Calculated properties

| Formula | Symmetry | Case | Theory | Remark | Result | expt. |
|---|---|---|---|---|---|---|
| TiVO4 | Pca21 | - | hybrid DFT (HSE06) | doubtful: the cells may differ in a second way, such as a distortion that only some of them made, so their differences needn't come from the stated change | calculated widest gap near the Fermi level 2.433 eV; calculated gap between filled and empty levels 2.433 eV | - |
| Cu2FeSiSe4 | Fmm2 | neutral Se vacancy (site 1 of 2), 32-atom cell | PBE0 | - | calculated widest gap near the Fermi level 1.677 eV; calculated gap between filled and empty levels 1.677 eV; net spin moment of the cell 0.000 μB; largest spin moment on one atom 3.505 μB | - |
| Ba6PtS5 | C2/m | - | hybrid DFT (HSE06) | - | calculated widest gap near the Fermi level 3.293 eV; calculated gap between filled and empty levels 3.293 eV | - |
| MgAg2SnSe4 | I-4 | Pb substituting for Sn, 1 in 4 | hybrid DFT (HSE06) | doubtful | calculated widest gap near the Fermi level 0.928 eV | - |
| ordered ZrSnS$_{1.5}$Se$_{2.5}$ | P3m1 | - | DD-RSH-CAM | - | calculated widest gap near the Fermi level 1.199 eV; calculated gap between filled and empty levels 1.199 eV | - |
| Pb$_6$SnS$_7$ | R$\bar{3}$ | bismuth incorporated on the sulfur sublattice (Bi$_{S}$) (next to 6 Pb), 1 in 28 | optB86b-vdW | doubtful: the cells may differ in a second way, such as a distortion that only some of them made, so their differences needn't come from the stated change | calculated widest gap near the Fermi level 0.202 eV | - |
| wolframite-type indium vanadate | P2/c | nickel incorporated on the vanadium sublattice (Ni$_{V}$), 1 in 4 | B1WC | - | calculated widest gap near the Fermi level 1.290 eV; calculated gap between filled and empty levels 0.000 eV; net spin moment of the cell 1 μB; largest spin moment on one atom 0.354 μB | - |
| YScCu$_2$Te$_4$ | P2/m | titanium incorporated on the yttrium sublattice (Ti$_{Y}$), 1 in 4 | PBE0 | - | calculated widest gap near the Fermi level 1.411 eV; calculated gap between filled and empty levels 1.411 eV; net spin moment of the cell 1 μB; largest spin moment on one atom 1.015 μB | - |
| Hg$_2$Zn$_5$S$_6$Te | R3m | neutral sulfur vacancy (V$_{S}$) (site 5 of 6), 42-atom cell | hybrid DFT (HSE06) | - | calculated widest gap near the Fermi level 0.606 eV; calculated gap between filled and empty levels 0.606 eV | - |
| CdSiP2 | I-42d | V substituting for Cd, 1 in 10 | PBEsol0 | doubtful | calculated widest gap near the Fermi level 1.922 eV | undoped CdSiP2 (I-42d): band gap 2.2 eV |
| FePSe | P2$_1$/c | tellurium incorporated on the phosphorus sublattice (Te$_{P}$), 1 in 12 | hybrid DFT (HSE06) | - | calculated widest gap near the Fermi level 0.572 eV; calculated gap between filled and empty levels 0.000 eV | - |
| ordered In$_{0.75}$Ga$_{0.25}$As$_{0.625}$Sb$_{0.375}$ | Cm | - | HISS | - | calculated widest gap near the Fermi level 0.632 eV; calculated gap between filled and empty levels 0.632 eV | - |
| Hg$_5$Zn$_2$Se$_7$ | P1 | sulfur incorporated on the selenium sublattice (S$_{Se}$) (site 2 of 4), 1 in 14 | hybrid DFT (HSE06) | - | calculated widest gap near the Fermi level 0.571 eV; calculated gap between filled and empty levels 0.571 eV | - |
| stannite copper cadmium tin selenide | I$\bar{4}$2m | - | hybrid DFT (HSE06) | doubtful | calculated widest gap near the Fermi level 0.618 eV | band gap 0.89 eV (tetragonal) |
| MgVO$_3$ | Cmcm | antimony incorporated on the magnesium sublattice (Sb$_{Mg}$), 12.5% Sb | DFT (r2SCAN) | doubtful: the result may have an error that comes from the set-up or the analysis | calculated widest gap near the Fermi level 0.594 eV | - |
| chalcopyrite copper aluminum telluride | - | indium incorporated on the aluminum sublattice (In$_{Al}$), 1 in 8 | PBE0 | - | calculated widest gap near the Fermi level 2.502 eV; calculated gap between filled and empty levels 2.502 eV | undoped CuAlTe2 (I-42d): band gap 2.06 eV |